Simulation summary

TaMo3 (P4/mmm)
functional: PBE
E$_{form}$: -0.12 eV atom⁻¹

D022 hafnium trialuminide (I4/mmm, no. 139)
functional: r2SCAN
resistivity–mean free path product in the basal plane: 14.85 10⁻¹⁶ Ω m²
out-of-plane (c-axis) ρλ product: 15.74 10⁻¹⁶ Ω m²

palladium (Pd)
functional: vdW-DF2
elastic tensor component C$_{44}$: 40.86 GPa
Hill-averaged Poisson ratio: 0.402
v$_L$ (polycrystal): 3.648 km s⁻¹
polycrystalline shear wave velocity: 1.476 km s⁻¹
Debye temperature (elastic): 192.5 K
lab value: C44 71.73 GPa (cubic, single crystal, 300 K), Poisson's ratio 0.39 (fcc), longitudinal speed of sound 4.64 km/s (cubic, 0 K), transverse speed of sound 1932 m/s (polycrystal, 293 K), Debye temperature 270 K (fcc)

C$_2$SiTi (P-4m2, no. 115), biaxial ε$_∥$ = -0.8%, (110) plane
functional: PBE
calculated energy band gap: 0.49 eV

rock-salt barium sulfide, biaxial ε$_∥$ = -1%, (001) plane
functional: PBE+D3(BJ)
remark: doubtful
m$_e$*: 0.42 m_e

rock-salt cesium bromide (Fm-3m, no. 225)
functional: PBEsol
crystal density: 3.787 g cm⁻³
mean nearest-neighbor separation: 3.600 angstrom
a-axis lattice constant: 7.200 angstrom
Cs-site bond length averaged over the 6 nearest neighbours: 3.600 angstrom
lab value: a = 7.23 Å (β, rock-salt); CsBr (CsCl type, Pm-3m): density 4.44 g/cm³ (293 K)

silver (Ag)
functional: PBE
mean atomic volume: 17.8 Å^3/atom
lab value: volume 16.87 Å³/atom (diffraction)

BGa$_3$P$_4$ (P-43m, no. 215)
functional: SCAN
remark: doubtful: it includes the strain energy of another functional's geometry
mixing energy relative to BP and GaP in the F-43m structure: 146.0 meV atom⁻¹

AsB$_2$Sb (R3m, no. 160), at 2 GPa
functional: PBEsol
volume change: -1.606 %

SnGeSSe (R3m), +1.5% biaxial strain in the (0001) plane
functional: RPBE
mean atomic volume: 26.8 Å^3/atom

half-Heusler MgNiSb (F-43m)
functional: PBEsol
mean atomic volume: 18.1 Å^3/atom

Cs2AgSbCl6 double perovskite (Fm-3m), at 2 GPa
functional: PBE
harmonic mean of the directional hole effective masses: 0.370 m_e

B2 PtSc (Pm-3m, no. 221)
functional: rVV10
remark: doubtful
average Fermi velocity: 6.663 10⁵ m/s

InGaAlP3 (Imm2)
functional: GFN1-xTB (tight binding)
compression modulus: 72 GPa

calcium nitride chloride (Ca$_2$NCl) (R-3m, no. 166)
functional: PET-OMAD-S (machine-learned potential)
shear modulus (VRH average): 40.98 GPa
E$_{VRH}$: 100.7 GPa
elastic tensor component C$_{11}$: 128.1 GPa
elastic tensor component C$_{12}$: 34.26 GPa
elastic tensor component C$_{13}$: 32.61 GPa
elastic tensor component C$_{33}$: 104.6 GPa

zinc selenide (ZnSe), under biaxial strain of +2% in the (111) plane, other dimensions fixed
functional: LDA
calculated min. direct gap: 0.885 eV
lab value: ZnSe (F-43m): band gap 2.7 eV (p-type)

normal spinel magnesium aluminate
functional: PBEsol
remark: without LO-TO splitting
top zone-centre optical mode: 746 cm⁻¹
lab value: highest zone-centre phonon 782 cm⁻¹ (cubic spinel, single crystal, Raman spectroscopy)

beta-tin (I4$_1$/amd, no. 141), biaxial ε$_∥$ = +2.4%, (001) plane
functional: PBE
average DOS within approximately ±0.2 eV of the Fermi level: 0.485 states/eV per atom
average Fermi velocity: 12.90 10⁵ m/s

MgSe$_2$TeZn$_2$ (P3m1, no. 156), constrained to the CdZn$_2$Se$_2$Te lattice
functional: PBEsol
harmonic mean of the directional hole effective masses: 0.240 m_e

AlHfCN (R3m)
functional: revTPSS
average DOS within approximately ±0.2 eV of the Fermi level: 0.041 states/eV per atom

CaF2-type nickel disilicide, at 15 GPa
functional: PBEsol
a-axis lattice constant: 5.251 angstrom
crystal density: 5.270 g cm⁻³
mean nearest-neighbor separation: 2.274 angstrom
shortest Si–X distance (X in the first shell): 2.274 angstrom
d$_{max}$ from Si to its first coordination shell: 2.274 angstrom
volume change: -7.552 %
lab value: NiSi2 (C1, Fm-3m) at ambient pressure: density 4.859 g/cm³ (X-ray); NiSi2 (fluorite, Fm-3m) at ambient pressure: a = 5.395 Å

BaLi (Pm-3m)
functional: PBE
mean atomic volume: 43.1 Å^3/atom

zinc-blende ZnS (F-43m)
functional: PBEsol
shear modulus (VRH average): 34.53 GPa
E$_{VRH}$: 90.44 GPa
elastic tensor component C$_{11}$: 106.8 GPa
elastic tensor component C$_{12}$: 65.40 GPa
elastic tensor component C$_{44}$: 48.65 GPa
Hill-averaged Poisson ratio: 0.310
lab value: shear modulus 33 GPa (cubic, 293 K, polycrystal average from single-crystal data), Young's modulus 74.5 GPa (zinc blende), C11 104 GPa (cubic, single crystal), C12 64.4 GPa (zincblende), C44 43.6 GPa (cubic, single crystal), Poisson's ratio 0.29 (sphalerite, CVD material)

InGaN$_2$ (indium gallium nitride) (R3m, no. 160)
functional: PET-OMat-S (machine-learned potential)
average lattice thermal conductivity at 300 K: 64.76 W/m-K
κ$_{ph}$(300 K) perpendicular to the c axis: 66.89 W/m-K
lattice thermal conductivity parallel to c (300 K): 60.50 W/m-K
isotropic average of the lattice thermal conductivity tensor at 300 K in the absence of isotopic disorder: 67.75 W/m-K